DFT results

We ran PBEsol on Mg₂Cd₃S₃Se₂ in R3m, #160 (remark: doubtful) and found that its mean high-frequency relative permittivity is 5.884 and its polarization-averaged long-wavelength refractive index is 2.426. When BeCd₂Te₃ in Cc, #9 is calculated with AK13, the mean high-frequency relative permittivity is 6.718 and the polarization-averaged long-wavelength refractive index is 2.592. When LiCuInGaTe₄ in I4̄, #82 is calculated with PBEsol (remark: doubtful), the mean high-frequency relative permittivity is 10.62 and the polarization-averaged long-wavelength refractive index is 3.259. We ran PBEsol on KBr in Cmcm, #63 and found that its mean high-frequency relative permittivity is 2.225 and its polarization-averaged long-wavelength refractive index is 1.492. Experiment gives KBr (Fm-3m) a refractive index of 1.53. Experiment gives KBr (NaCl type, Fm-3m) an electronic permittivity of 2.33. We ran EV93 on Y₂Se₃ in C2/m, #12 and found that its mean high-frequency relative permittivity is 6.518 and its polarization-averaged long-wavelength refractive index is 2.553. We ran r2SCAN+D3(BJ)-ATM on Mg₂CdZnSe₄ in Amm2, #38 and found that its mean high-frequency relative permittivity is 5.222 and its polarization-averaged long-wavelength refractive index is 2.285. We ran PBEsol on HgPbSe₂ in Pmc2₁, #26 (remark: doubtful) and found that its mean high-frequency relative permittivity is 9.885 and its polarization-averaged long-wavelength refractive index is 3.144. We ran PBEsol on BeCuAlSe₃ in Cm, #8 (remark: doubtful) and found that its mean high-frequency relative permittivity is 7.492 and its polarization-averaged long-wavelength refractive index is 2.737. When Tl₂HfBr₂I₄ in C2/m, #12 is calculated with r2SCAN, the mean high-frequency relative permittivity is 4.715 and the polarization-averaged long-wavelength refractive index is 2.171. We ran PBEsol on B3 BeSe ((001) in-plane biaxial strain of +0.5%) and found that its mean high-frequency relative permittivity is 6.114, its polarization-averaged long-wavelength refractive index is 2.473 and its birefringence Δn (ne − no) is -0.008. Measurements on unstrained BeSe (F-43m) find an electronic permittivity of 6.1. We ran PBEsol on CdHgZn₂S₄ in R3m, #160 (remark: doubtful) and found that its mean high-frequency relative permittivity is 7.319 and its polarization-averaged long-wavelength refractive index is 2.705. We ran r2SCAN+D3(BJ) on InAl₃P₂As₂ in R3m, #160 (at 4 GPa) and found that its mean high-frequency relative permittivity is 8.141, its polarization-averaged long-wavelength refractive index is 2.853 and its birefringence Δn (ne − no) is 0.028. We ran r2SCAN+D4 on KRbAg₂O₄ in Amm2, #38 and found that its mean high-frequency relative permittivity is 3.933 and its polarization-averaged long-wavelength refractive index is 1.983. We ran PBEsol on TlHF₂ in R3̄m, #166 and found that its mean high-frequency relative permittivity is 2.465, its polarization-averaged long-wavelength refractive index is 1.570 and its birefringence Δn (ne − no) is -0.032. When In₂AlGa₃P₆ in P1, #1 is calculated with PBEsol, the mean high-frequency relative permittivity is 10.46 and the polarization-averaged long-wavelength refractive index is 3.234. We ran PBEsol on MgAgScTe₃ in Cm, #8 and found that its mean high-frequency relative permittivity is 7.664 and its polarization-averaged long-wavelength refractive index is 2.768. When Rb₂CaCdF₆ in Fm3̄m, #225 is calculated with AK13, the mean high-frequency relative permittivity is 2.005, the polarization-averaged long-wavelength refractive index is 1.416 and the birefringence Δn (ne − no) is 0.000. When YGe₂TaO₈ in I4̄m2, #119 is calculated with GAM, the mean high-frequency relative permittivity is 4.367, the polarization-averaged long-wavelength refractive index is 2.090 and the birefringence Δn (ne − no) is 0.131. We ran AK13 on Lu₂BiPO₆ in R3m, #160 and found that its mean high-frequency relative permittivity is 3.280, its polarization-averaged long-wavelength refractive index is 1.811 and its birefringence Δn (ne − no) is -0.051. We ran PBEsol on CdZn₂S₂Se in C222, #21 (remark: doubtful) and found that its mean high-frequency relative permittivity is 8.679 and its polarization-averaged long-wavelength refractive index is 2.946. When Ba₅SrS₂Se₄ in C2/m, #12 is calculated with PBEsol, the mean high-frequency relative permittivity is 5.323 and the polarization-averaged long-wavelength refractive index is 2.307. We ran PBEsol on LaGaCO in R3̄m, #166 (remark: doubtful) and found that its mean high-frequency relative permittivity is 10.02 and its polarization-averaged long-wavelength refractive index is 3.165. When CaSnF₆ in C2/m, #12 is calculated with PBEsol, the mean high-frequency relative permittivity is 1.929 and the polarization-averaged long-wavelength refractive index is 1.389. When CsBeCl3 in Cmc21 is calculated with EV93, the mean high-frequency relative permittivity is 2.457 and the polarization-averaged long-wavelength refractive index is 1.567.